BEEF-vdW run on Ba4PtAg (C2/m) finished: average volume per atom = 50.3 Å³ per atom
SevenNet-l3i5 (machine-learned potential) run on trigonal ZrNbC (P-3m1), at 2.5 gigapascals finished: average volume per atom = 15.8 Å³ per atom
PET-OMAD-S (machine-learned potential) run on tetragonal Mn2B (I4/mcm), at 6 gigapascals finished: average volume per atom = 8.3 Å³ per atom [observed: Mn2B (I4/mcm) at ambient pressure: volume 9.29 Å³/atom (diffraction)]
PBEsol run on Hf5MoIr4 (P4/mmm) finished: average volume per atom = 17.2 Å³ per atom